Calculated properties

monoclinic Al$_{8}$Se$_{5}$S$_{3}$ [#6], (001) in-plane biaxial strain of +1.6% / PBE+D3(BJ) / cell volume per atom: 24.0 Å^3/atom
hexagonal Al$_{2}$LuScO$_{6}$ [#187] / SevenNet-l3i5 (machine-learned potential) / E$_{f}$: -2.81 eV per atom
PrN2 [Fm-3m], at 6 GPa / PET-OMat-S (machine-learned potential) / cell volume per atom: 15.9 Å^3/atom
rhombohedral CdSnAs$_{2}$ [#166] / r2SCAN+D3(BJ) / DOS near E$_{F}$ (about ±0.2 eV): 0.520 states/eV per atom / mean carrier speed at the Fermi energy: 7.433 10⁵ m/s / shear modulus (VRH average): 31.96 GPa / Young's modulus E in the Hill approximation: 84.11 GPa / ΔE relative to I$\bar{4}$2d: 134.1 meV atom⁻¹ / Poisson's ratio (Hill): 0.316; vs expt.: CdSnAs2 (I-42d): Young's modulus = 75.3 GPa
tetragonal V$_{2}$Se$_{5}$ [#139] / DFT-PBEsol / cell volume per atom: 33.3 Å^3/atom
monoclinic YSc$_{2}$In$_{2}$N$_{5}$ [#8], (001) in-plane biaxial strain of +1% / r2SCAN+rVV10 / electron band mass: 0.49 m0
Sc2TiAlO6 [#123] / SevenNet-l3i5 (machine-learned potential) / compression modulus: 193 GPa
CsCl-type RuGa / PET-OMAD-S (machine-learned potential) / longitudinal acoustic velocity (polycrystalline average): 5.537 km/s / transverse elastic wave velocity in the polycrystal: 2.903 km/s / elastic Debye temperature θ$_{D}$: 407.6 K
orthorhombic AgAlTe$_{2}$ [#38], P = 1 GPa / PBE+D3(BJ) / lattice constant a: 3.891 Å / unit-cell parameter b: 3.870 Å / lattice parameter c: 13.47 Å / density ρ: 6.388 g/cm3 / average nearest-neighbor distance: 2.760 Å / shortest center-to-vertex distance in the Ag coordination polyhedron: 2.811 Å
cubic ErS [#216], (001) in-plane biaxial strain of -0.75% / DFT-PBE / density ρ: 5.520 g/cm3 / average nearest-neighbor distance: 2.691 Å / shortest center-to-vertex distance in the Er coordination polyhedron: 2.691 Å / longest Er bond length in the first coordination shell: 2.691 Å / perpendicular strain ε$_{⊥}$ along the (001) normal: 1.068 %; vs expt.: unstrained ErS (Fm-3m): density = 8.38 g/cm³
hexagonal InGaAs$_{2}$ [#186], P = 2 GPa / PET-OMat-S (machine-learned potential) / cell volume per atom: 24.0 Å^3/atom
PbZrSe$_{2}$Te, isolated sheet / rVV10 / E$_{f}$: -0.71 eV per atom
Co3PdB2 [Fmm2], +1.5% uniaxial strain along [001] / DFT-PBEsol / DOS near E$_{F}$ (about ±0.2 eV): 1.182 states/eV per atom / spin polarization P close to the Fermi level: -55.21 % / maximum spin magnetic moment on a single atom: 0.940 Bohr magnetons / strain energy per atom: 1.563 meV atom⁻¹ / uniaxial stress (tension positive): 3.411 GPa
trigonal Tl$_{3}$BiSbCl$_{9}$ [#156] / RPBE / direction-averaged hole mass m$_{h}$ (harmonic mean): 0.906 m0
vacancy-ordered double perovskite Cs$_{2}$TeCl$_{6}$, uniaxially strained by -0.5% along [110] / DFT-PBEsol (remark: doubtful) / electron band mass: 0.61 m0
monoclinic W$_{2}$NbSi$_{6}$ [#12] / DFT-PBE / DOS near E$_{F}$ (about ±0.2 eV): 0.260 states/eV per atom
FePb2TaO6 [Fm-3m] / DFT-PBE (remark: not the ground state) / magnetization M: 0.50 μB per atom
wurtzite BN, uniaxially strained by +3% along [0001] / PBE0+D4 / theoretical min. direct gap: 9.886 eV; vs expt.: BN (hexagonal (h-BN), P63/mmc): smallest direct gap = 6.45 eV (film, doped, 300 K, photocurrent excitation spectroscopy)
tetragonal PbCdS$_{2}$ [#123] / r2SCAN+rVV10 / DOS near E$_{F}$ (about ±0.2 eV): 0.101 states/eV per atom / shear modulus (VRH average): 33.10 GPa / Young's modulus E in the Hill approximation: 85.45 GPa / elastic stiffness c11: 110.7 GPa / elastic stiffness c12: 65.15 GPa / elastic stiffness c13: 28.75 GPa
trigonal SnO$_{2}$ [#154] / SevenNet-0 (machine-learned potential) / cell volume per atom: 17.7 Å^3/atom; vs expt.: SnO2 (P42/mnm): volume = 11.92 Å³/atom (diffraction)
cubic MnZn [#221] / MS2 / cell volume per atom: 12.8 Å^3/atom; vs expt.: volume = 14.47 Å³/atom (diffraction)
GaVC2 [P3m1] / DFT-PBE / E$_{f}$: 0.43 eV per atom
rhombohedral TaWMoN$_{3}$ [#146], (0001) in-plane biaxial strain of +3% / DFT-r2SCAN (remark: doubtful: the average over energy may be far from the value at the Fermi level itself, and can even change the other way) / DOS near E$_{F}$ (about ±0.2 eV): 0.504 states/eV per atom
rhombohedral ZnSnSbBi [#160] / DFT-PBE / E$_{f}$: 0.11 eV per atom